DFT-PBEsol predicts that ZrTa2C3 in C2/m (+2.25% biaxial strain in the (001) plane) has an a-axis lattice constant of 16.93 Å, a lattice parameter b of 3.262 Å, a unit-cell parameter c of 5.461 Å, a density ρ of 11.47 g/cm3, an avg. NN distance rNN of 2.257 Å and a shortest Ta nearest-neighbour distance of 2.237 Å. Experiment gives Zr2N2S (P63/mmc) a = 3.611, c = 12.818 Å (diffraction). DFT-PBEsol predicts that Zr2N2S in P63/mmc has an a-axis lattice constant of 3.594 Å, a unit-cell parameter c of 12.71 Å, a density ρ of 5.663 g/cm3 and an avg. NN distance rNN of 2.256 Å. DFT-PBEsol gives orthorhombic hafnium niobium oxide Hf3NbO8 in Amm2 (ε_[010] = -1%, uniaxial) an a-axis lattice constant of 3.570 Å, a lattice parameter b of 7.020 Å, a unit-cell parameter c of 10.19 Å, a density ρ of 9.834 g/cm3, an avg. NN distance rNN of 2.046 Å and a shortest Hf nearest-neighbour distance of 2.039 Å. DFT-PBEsol predicts that a nanosheet of lead selenide PbSe has an a-axis lattice constant of 4.320 Å, an avg. NN distance rNN of 2.788 Å and a thickness d from the bottommost to the topmost atom of 2.837 Å. In the lab, Mg2SiO4 (Pnma) at ambient pressure shows a density of 3.2 g/cm³ (theoretical density). DFT-PBE predicts that tetragonal Mg2SiO4 in I4/mmm (external pressure of 5 GPa) has an a-axis lattice constant of 3.467 Å, a unit-cell parameter c of 10.66 Å, a density ρ of 3.645 g/cm3, an avg. NN distance rNN of 1.809 Å, a shortest Mg nearest-neighbour distance of 1.945 Å and a d_max from Mg to its first coordination shell of 1.945 Å. DFT-PBEsol gives monoclinic W-Mo compound WMo3 in P2/m an a-axis lattice constant of 2.714 Å, a lattice parameter b of 4.439 Å, a unit-cell parameter c of 5.196 Å, a density ρ of 12.71 g/cm3, an avg. NN distance rNN of 2.712 Å and a β (conventional cell) of 100.0 deg. In the lab, CsCrCl3 (α, P63/mmc) shows a = 7.257, c = 6.238 Å (single crystal, X-ray diffraction). DFT-PBE predicts that hexagonal CsCrCl3 in P6_3/mmc (treated as non-magnetic) has an a-axis lattice constant of 7.346 Å, a unit-cell parameter c of 5.780 Å, a density ρ of 3.581 g/cm3 and an avg. NN distance rNN of 2.643 Å. DFT-PBE gives tetragonal zirconium vanadium hydride ZrV2H4 in I4_1/a an a-axis lattice constant of 5.454 Å, a unit-cell parameter c of 7.889 Å, a density ρ of 5.580 g/cm3, an avg. NN distance rNN of 1.836 Å, a shortest H nearest-neighbour distance of 1.799 Å and a d_max from H to its first coordination shell of 2.103 Å. DFT-PBE gives rhombohedral gallium aluminum oxide GaAlO3 in R3c (-3% (0001) biaxial strain) an a-axis lattice constant of 4.791 Å, a unit-cell parameter c of 13.59 Å, a density ρ of 5.335 g/cm3, an avg. NN distance rNN of 1.871 Å, a shortest O nearest-neighbour distance of 1.862 Å and a d_max from O to its first coordination shell of 2.087 Å. PBE+D3(BJ) predicts that trigonal tungsten zirconium sulfide W2ZrS6 in P3m1 (-1.5% (0001) biaxial strain) has an a-axis lattice constant of 3.221 Å, a unit-cell parameter c of 18.02 Å, a density ρ of 6.676 g/cm3, an avg. NN distance rNN of 2.446 Å, a shortest W nearest-neighbour distance of 2.419 Å and a d_max from W to its first coordination shell of 2.421 Å. Experiment gives unstrained SrTiO3 (I4/mcm) a = 5.511, c = 7.796 Å (diffraction). Experiment gives unstrained SrTiO3 (tausonite, cubic perovskite, Pm-3m) a density of 5.12 g/cm³. DFT-PBE gives tetragonal SrTiO3 in I4/mcm (-1.2% (001) biaxial strain) an a-axis lattice constant of 5.497 Å, a unit-cell parameter c of 7.971 Å, a density ρ of 5.060 g/cm3, an avg. NN distance rNN of 2.099 Å, a shortest Sr nearest-neighbour distance of 2.637 Å and a d_max from Sr to its first coordination shell of 2.939 Å. DFT-PBEsol predicts that monoclinic Ga3AlN3P in Cm (ε_[001] = -1%, uniaxial) has an a-axis lattice constant of 12.30 Å, a lattice parameter b of 3.342 Å, a unit-cell parameter c of 5.690 Å, a density ρ of 4.907 g/cm3, an avg. NN distance rNN of 1.992 Å and a shortest Al nearest-neighbour distance of 1.939 Å. DFT-PBE predicts that orthorhombic Tm-Fe-Sn compound TmFeSn2 in Immm has an a-axis lattice constant of 4.426 Å, a lattice parameter b of 9.473 Å and a unit-cell parameter c of 16.74 Å. rev-vdW-DF2 gives orthorhombic tungsten molybdenum telluride WMo3Te8 in Imm2 (+1% (010) biaxial strain) an a-axis lattice constant of 3.570 Å, a lattice parameter b of 27.99 Å, a unit-cell parameter c of 6.184 Å, a density ρ of 8.019 g/cm3, an avg. NN distance rNN of 2.739 Å and a shortest Te nearest-neighbour distance of 2.738 Å. DFT-PBE gives trigonal cadmium zinc telluride Cd2ZnTe3 in P3m1 (P3m1 ordering, 33% unlike pairs) an a-axis lattice constant of 4.564 Å, a unit-cell parameter c of 22.62 Å, a density ρ of 5.479 g/cm3 and an avg. NN distance rNN of 2.772 Å. PBE+U predicts that AgCdFeF6 in P321 has an a-axis lattice constant of 9.543 Å and a unit-cell parameter c of 5.182 Å.